Calculated properties

PBEsol predicts that WTiO4 (Pmmm) has a formation energy of -2.5 eV per atom.

PBEsol predicts that C$_{6}$Ta$_{3}$V$_{7}$ (No. 189) has a formation energy of -0.3 eV per atom.

MS2 gives potassium metaniobate (No. 221) a formation energy of -2.5 eV per atom. Measurements on KNbO3 (orthorhombic perovskite, Amm2) find a formation enthalpy of -1336 kJ/mol, or -2.769 eV/atom (powder, 298 K, oxide melt solution calorimetry with thermochemical cycle).

rVV10 gives MoSTe (No. 160) (remark: doubtful: it includes the strain energy of another functional's geometry) a formation energy of -0.3 eV per atom.

PBE gives Li2CoTiO4 (P-1) a formation energy of -2.1 eV per atom.

r²SCAN gives a two-dimensional (2D) nanosheet of SSeSn (remark: doubtful: it includes the strain energy of another functional's geometry) a formation energy of -0.1 eV per atom.

LDA gives CdMgO$_{6}$Pb$_{2}$ (No. 146) (remark: doubtful: it includes the strain energy of another functional's geometry) a formation energy of -1.6 eV per atom.

rSCAN gives aluminium antimonate (No. 154) a formation energy of -2.1 eV per atom.